{"formula": "Na₂HP₃O₉", "sg": "P-1, #2", "xc": "DFT-r2SCAN", "atomic volume [Å3/atom]": 12, "expt.": "volume = 12.55 Å³/atom (diffraction)"}
{"formula": "C₅H₁₆Cl₂MgO₉P₂", "sg": "P-1, #2", "xc": "r2SCAN+rVV10", "atomic volume [Å3/atom]": 10, "expt.": "volume = 10.32 Å³/atom (120 K, diffraction)"}
{"formula": "AcRhSbO", "sg": "P4/nmm, #129", "xc": "DFT-r2SCAN", "atomic volume [Å3/atom]": 22}
{"formula": "La₄CoAu", "sg": "C2/c, #15", "xc": "DFT-r2SCAN", "atomic volume [Å3/atom]": 31}
{"formula": "RbPuF₅", "sg": "P-1, #2", "xc": "r2SCAN+U", "atomic volume [Å3/atom]": 17}
{"formula": "Y₂Pd₅Au₅", "sg": "C2/m, #12", "xc": "DFT-r2SCAN", "atomic volume [Å3/atom]": 18}
{"formula": "SrZnOSe", "sg": "Pnma, #62", "xc": "DFT-r2SCAN", "atomic volume [Å3/atom]": 21}
{"formula": "MgNi4In", "sg": "F-43m", "xc": "DFT-r2SCAN", "atomic volume [Å3/atom]": 13}
{"formula": "ordered Nb₃In₀.₇₅Al₀.₂₅", "sg": "Pmmm, #47", "xc": "DFT-r2SCAN", "atomic volume [Å3/atom]": 18}
{"formula": "Hf₂Ti₄Ge₃N₃", "sg": "C2/c, #15", "xc": "DFT-r2SCAN", "atomic volume [Å3/atom]": 14}
{"formula": "Sc₄NiPd₂", "sg": "R-3m, #166", "xc": "DFT-r2SCAN", "atomic volume [Å3/atom]": 19}
{"formula": "BaGd2S4", "sg": "Pnma", "xc": "r2SCAN+rVV10", "atomic volume [Å3/atom]": 26}
{"formula": "Y₂Mg₃Pt₄", "sg": "P2₁/c, #14", "xc": "DFT-r2SCAN", "atomic volume [Å3/atom]": 19}
{"formula": "Cr2FeB2", "sg": "P4/mbm", "xc": "DFT-r2SCAN", "atomic volume [Å3/atom]": 9}
{"formula": "Ba₃Dy₂O₅Cl₂", "sg": "I4/mmm, #139", "xc": "DFT-r2SCAN", "atomic volume [Å3/atom]": 20}
{"formula": "Y₂Rh₄ZnGe₃", "sg": "P-4m2, #115", "xc": "DFT-r2SCAN", "atomic volume [Å3/atom]": 17}
{"formula": "TbDyCu₂O₄", "sg": "P-3m1, #164", "xc": "DFT-r2SCAN", "atomic volume [Å3/atom]": 15}
{"formula": "In₂ZrF₆", "sg": "P-3m1, #164", "xc": "DFT-r2SCAN", "atomic volume [Å3/atom]": 21}
{"formula": "CaLa₄Mg₂", "sg": "R-3m, #166", "xc": "DFT-r2SCAN", "atomic volume [Å3/atom]": 35}
{"formula": "Cs₃PuO₄(OH)₂·H₂O", "sg": "P2₁/c, #14", "xc": "DFT-r2SCAN", "atomic volume [Å3/atom]": 16}
{"formula": "Pd₂PtZn₉", "sg": "P-1, #2", "xc": "DFT-r2SCAN", "atomic volume [Å3/atom]": 14}
{"formula": "Mg2Rh", "sg": "P-62m", "xc": "DFT-r2SCAN", "atomic volume [Å3/atom]": 17}
{"formula": "BaPtCuSb₂", "sg": "P4/nmm, #129", "xc": "DFT-r2SCAN", "atomic volume [Å3/atom]": 24}
{"formula": "La3Pd4Sb4", "sg": "Immm", "xc": "DFT-r2SCAN", "atomic volume [Å3/atom]": 25}